According to r2SCAN+U, WMoO<sub>3</sub> [R3c] has a density of 9.08 g/cm³ and an energy above competing phases of 169 meV/atom. At the r2SCAN level, the (101) surface plane of PrB<sub>2</sub>C<sub>2</sub> [P4/mbm] shows a surface energy of 1.76 J/m². At the r2SCAN level, InGa<sub>3</sub>O<sub>6</sub> [R3] shows a net magnetic moment of 0.00 μB per atom. According to HSE06, CdSbP [P4<sub>1</sub>] has a formation energy of -0.07 eV per atom. According to r2SCAN+rVV10, La<sub>2</sub>CuSbSe<sub>5</sub> [Pnma] has a density of 6.33 g/cm³, an energy above competing phases of 34 meV/atom and a cohesive energy of 4.60 eV/atom. According to r2SCAN, the (102) surface plane of ZnAl<sub>2</sub>SnN<sub>4</sub> [I-4] has a surface energy of 2.16 J/m². At the r2SCAN+rVV10 level, CaGe<sub>2</sub>P<sub>2</sub> [R-3m] shows a theoretical band gap of 0.00 eV. At the r2SCAN level, RuVO<sub>4</sub> [Cmmm] shows a formation energy of -1.88 eV per atom. According to r2SCAN, scheelite-type RbTcO<sub>4</sub> [I4<sub>1</sub>/a] has a density of 3.67 g/cm³, an energy above competing phases of -154 meV/atom and a cohesive energy of 4.91 eV/atom. At the r2SCAN level, the (10-17) surface plane of ScInO<sub>3</sub> [R-3] shows a surface energy of 1.47 J/m². At the HSE06 level, Zn<sub>2</sub>GaO<sub>2</sub>N [Cmc2<sub>1</sub>] shows a theoretical least direct gap of 2.36 eV, a theoretical band gap with spin-orbit coupling of 2.36 eV, a density of 5.81 g/cm³ and an energy above competing phases of 5 meV/atom. According to r2SCAN, from the Fermi surface, Ag<sub>3</sub>GaAl<sub>4</sub> [R-3m] has a mean plasma frequency of 7.34 eV. According to r2SCAN+rVV10, K<sub>4</sub>BeSb<sub>2</sub> [R-3m] has a theoretical band gap of 1.47 eV. According to r2SCAN, Ti<sub>2</sub>ReOs [Fm-3m] has a phonon-limited resistivity at 300 K along the best direction in r2SCAN of 8.32 μΩ cm, a ratio of the highest to the lowest resistivity by direction in r2SCAN of 1.00, a phonon-limited resistivity at 77 K by Ziman's formula in r2SCAN of 1.00 μΩ cm, a rise of the phonon-limited resistivity with temperature at 300 K in r2SCAN of 0.382 % per K, a Drude lifetime of the electrons at 300 K in r2SCAN of 13.7 fs and a plasma energy in r2SCAN of 6.55 eV. At the r2SCAN+rVV10 level, the (110) surface plane of NaZn<sub>2</sub>AlTe<sub>4</sub> [I-42m] shows a surface energy of 0.38 J/m². According to r2SCAN+rVV10, Ba<sub>16</sub>GeO<sub>17</sub> [P1] has a theoretical Kane energy of the transition across the least direct gap of 0.01 eV. According to HSEsol, LiBiO2 [Pmn21] has a theoretical least direct gap of 2.08 eV, a density of 7.24 g/cm³ and an energy above competing phases of 54 meV/atom. According to r2SCAN, WSi<sub>2</sub> [Fddd] has a volume of 13.4 Å³ per atom. In the lab, WSi2 (I4/mmm) shows a volume of 13.48 Å³/atom (diffraction). According to r2SCAN, Ni3PdSi4 [Pm] has a resistivity at 300 K of a square wire 8 nm wide in r2SCAN of 19.0 μΩ cm. According to BSE on r2SCAN, Ni2In-type SrF<sub>2</sub> has a linear dichroism of the F K edge of 2.68 Mb and a depth of the F K edge's first peak under the conduction band by the Bethe-Salpeter equation of 0.9 eV. According to r2SCAN, Ni<sub>3</sub>In<sub>2</sub>Ga [P6/mmm] has a density of 8.18 g/cm³, an energy above competing phases of 46 meV/atom, a cohesive energy of 3.84 eV/atom and a states at Fermi level of 0.37 per eV per atom. According to r2SCAN, the (010) surface of GdBiFe2O6 [Pm] has a surface energy of 0.65 J/m². At the r2SCAN level, Cu(CO)(BF4) [No. 160] shows a volume of 17.0 Å³ per atom. At the HSE06+D3 level, Li<sub>2</sub>Mg<sub>2</sub>S<sub>3</sub> [P6<sub>3</sub>/mmc] shows a theoretical band gap of 4.57 eV. According to r2SCAN's bands fitted to HSE06's (with spin-orbit coupling), BePo [P6<sub>3</sub>mc] (temperature: 900, bands: hse06, carriers: electrons, doping: 19) has a band gap of the bands used, in HSE06 with spin-orbit coupling of 1.52 eV. At the r2SCAN level, Nd(OH)3 [P63/m] shows a largest acousto-optic figure of merit for longitudinal sound of 2.29 10⁻¹⁵ s³/kg, a largest Brillouin figure n⁷p²/ρv of 54.8 10⁻⁹ m² s/kg, a change of the mean refractive index with pressure of 5.57 10⁻³ per GPa and a largest stress-optic coefficient of 7.00 per TPa. According to HSE06, InGa5N6 [P31m] has a theoretical band gap of 2.62 eV. At the r2SCAN level, Sn<sub>4</sub>O<sub>7</sub> [P2/m] shows a formation energy of -1.76 eV per atom. At the r2SCAN level, VBO<sub>4</sub> [C222<sub>1</sub>] shows a volume of 13.7 Å³ per atom. According to r2SCAN+rVV10, KBaHgSbO<sub>6</sub> [F-43m] has a density of 7.03 g/cm³, an energy above competing phases of 205 meV/atom, a cohesive energy of 3.85 eV/atom and a states at Fermi level of 0.53 per eV per atom. At the r2SCAN level, YGaAlN<sub>3</sub> [Cc] shows a shear modulus of 73 GPa and a Young's modulus of 191 GPa. According to HSE06, GaAlO<sub>3</sub> [R-3] (temperature: 300) has a lattice thermal conductivity in its best direction at 300 K by the Boltzmann equation in HSE06 of 17.16 W/(m K), a mean lattice thermal conductivity with one isotope of each element at 300 K by the Boltzmann equation in HSE06 of 15.84 W/(m K), a share of the heat-carrying phonons' scattering that is by four-phonon collisions at 300 K by the Boltzmann equation in HSE06 of 3.8 %, a free path beyond which half of the heat is carried at 300 K by the Boltzmann equation in HSE06 of 64.4 nm, a lattice thermal conductivity along a at 300 K by the Boltzmann equation in HSE06 of 15.00 W/(m K) and a lattice thermal conductivity along b at 300 K by the Boltzmann equation in HSE06 of 15.00 W/(m K).